Sc2Nb3Mn9Al (C2) by r2SCAN meta-GGA => largest local moment 3.22 μB, saturation magnetization 0.00 T, modulus of the electron spin polarization P(EF) 0.00 %
barium chromium rhenium oxide BaCr2ReO6 (P6_322) by r2SCAN+U => mean atomic volume 15 A^3/atom
magnesium tin oxide MgSnO (P3m1) by r2SCAN+rVV10 => mean atomic volume 16 A^3/atom
V2SiO5 (Fddd) by r2SCAN+U => net magnetic moment μ 0.0 μB per atom
Y3SiH4 (P4/mmm) by r2SCAN meta-GGA => mass per unit volume 4.38 g/cm^3, energy relative to competing phases 54 meV per atom, cohesive energy of the solid 4.07 eV per atom, DOS at the Fermi level 0.32 per eV per atom
silver manganese vanadium oxide AgMnVO4 (Pnma) by r2SCAN+U => stabilisation energy of spiral magnetic order with respect to the lowest-energy collinear order 0.0 meV per magnetic atom, fractional lowering of the spin-twist energy by competing exchange 100 %, spin-spiral turn angle between the closest neighbors that turn, measured from collinear alignment 0.00 deg, twist rate of the spin spiral 0 ° per nm
MnWO4(SeO3) (P-3) by HSE06+D3 => theoretical direct band gap 1.08 eV, mass per unit volume 5.61 g/cm^3
yttrium hafnium tin nitride YHfSnN3 (P2_1/m) by r2SCAN+rVV10 => mass per unit volume 7.43 g/cm^3, energy relative to competing phases 78 meV per atom, cohesive energy of the solid 6.19 eV per atom
CoAl3O6 (R32) by HSE06 hybrid DFT => net magnetic moment μ 0.0 μB per atom
iron beryllium boride Fe5BeB2 (I4/mcm), (1 0 2) facet by r2SCAN meta-GGA => workfunction 4.7 eV
yttrium vanadium manganese carbide Y2VMnC3 (Cm) by r2SCAN meta-GGA => net magnetic moment μ 0.0 μB per atom
sodium copper manganese selenide NaCuMn3Se4 (P-43m), (2 2 1) facet by r2SCAN meta-GGA (remark: may be polar) => surface energy per unit area 0.6 J/m²
magnesium titanium oxide MgTi3O4 (P-31m) by r2SCAN+U => largest local moment 0.83 μB, saturation magnetization 0.00 T
LuYMgSnO6 (P2_1) by DD-r2SCANH with spin-orbit coupling => theoretical energy band gap 7.1 eV
barium boride Ba3B2 (P4/mmm) by r2SCAN meta-GGA => formation energy per atom -0.2 eV per atom
Mg3TeO6 (magnesium orthotellurate) (R-3) by HSE06 hybrid DFT => theoretical direct band gap 5.34 eV
bismuth molybdenum oxide BiMoO3 (R3c) by r2SCAN+U => bulk modulus B 119 GPa
lanthanum vanadium germanide La2V2Ge3 (C2/m) by r2SCAN meta-GGA => mass per unit volume 6.34 g/cm^3, energy relative to competing phases 42 meV per atom, cohesive energy of the solid 4.79 eV per atom, DOS at the Fermi level 0.35 per eV per atom
lanthanum scandium nitride La2ScN3 (P-3m1) by r2SCAN meta-GGA => mass per unit volume 6.28 g/cm^3, energy relative to competing phases 178 meV per atom, cohesive energy of the solid 5.94 eV per atom
MoNSeO7 (P2_1) by r2SCAN+rVV10 => formation energy per atom -1.0 eV per atom
NaNi4O8 (C2/m), double counting: following, bands: r2scan, kelvin: 600 by r2SCAN+DMFT at 600 K, paramagnetic => Eg (DMFT, paramagnetic) 0.0 eV, m*/m_band (DMFT) 1.39, electronic specific heat coefficient γ per formula unit from dynamical mean-field theory 26.6 mJ/(mol K²), largest long-lived local moment along one axis in paramagnetic DMFT 0.22 μB, maximum DMFT instantaneous local moment √⟨m_z²⟩ 1.20 μB
V2MoIn intermetallic (Fm-3m), (3 1 0) facet by r2SCAN meta-GGA => workfunction 3.9 eV
LiTcO4 (lithium pertechnetate) (F-43m) by r2SCAN meta-GGA => bulk modulus B 22 GPa
Co2HfAl intermetallic (Fm-3m), (2 1 0) facet by r2SCAN meta-GGA => surface energy per unit area 2.7 J/m²
ordered Mg0.5Zn0.5Sb (P4/nmm) by r2SCAN+rVV10 => formation energy per atom -0.1 eV per atom
tantalum nickel boride TaNiB (Cmcm), (1 7 0) facet, spin-restricted by r2SCAN meta-GGA => surface energy per unit area 3.2 J/m²
CdI2-type cobalt dioxide by r2SCAN+U => mass per unit volume 4.80 g/cm^3, energy relative to competing phases 188 meV per atom
1T-titanium diselenide by PBEsol+DMFT at 600 K with a fixed double counting, paramagnetic => Eg (DMFT, paramagnetic) 0.0 eV, m*/m_band (DMFT) 1.12, electronic specific heat coefficient γ per formula unit from dynamical mean-field theory 1.6 mJ/(mol K²), maximum DMFT instantaneous local moment √⟨m_z²⟩ 1.47 μB, largest long-lived local moment along one axis in paramagnetic DMFT 0.05 μB [experiment: band gap = 0.08 eV (1T, normal state (1x1x1), 300 K, ARPES)]
K8SrCdW4ReO20(AsO4) (P1) by r2SCAN meta-GGA => theoretical energy band gap 2.7 eV
Ti3Nb2Mn5 intermetallic (R-3m) by r2SCAN meta-GGA => net magnetic moment μ 0.2 μB per atom
Co3Cu5 (R-3m) by r2SCAN meta-GGA => mean atomic volume 11 A^3/atom
lithium manganese rhodium oxide Li7Mn9Rh7O32 (Cm) by r2SCAN+U (remark: the magnetic order is undecided) => largest local moment 2.70 μB, saturation magnetization 0.55 T, energy of the lowest non-ferromagnetic order relative to the ferromagnetic state 0.0 meV per magnetic atom